Sr3V2O8 [R-3m] was studied in OFR2, where its computed band gap equals 3.73 eV. In the lab, it shows an optical gap of 3.75 eV (powder, diffuse reflectance edge).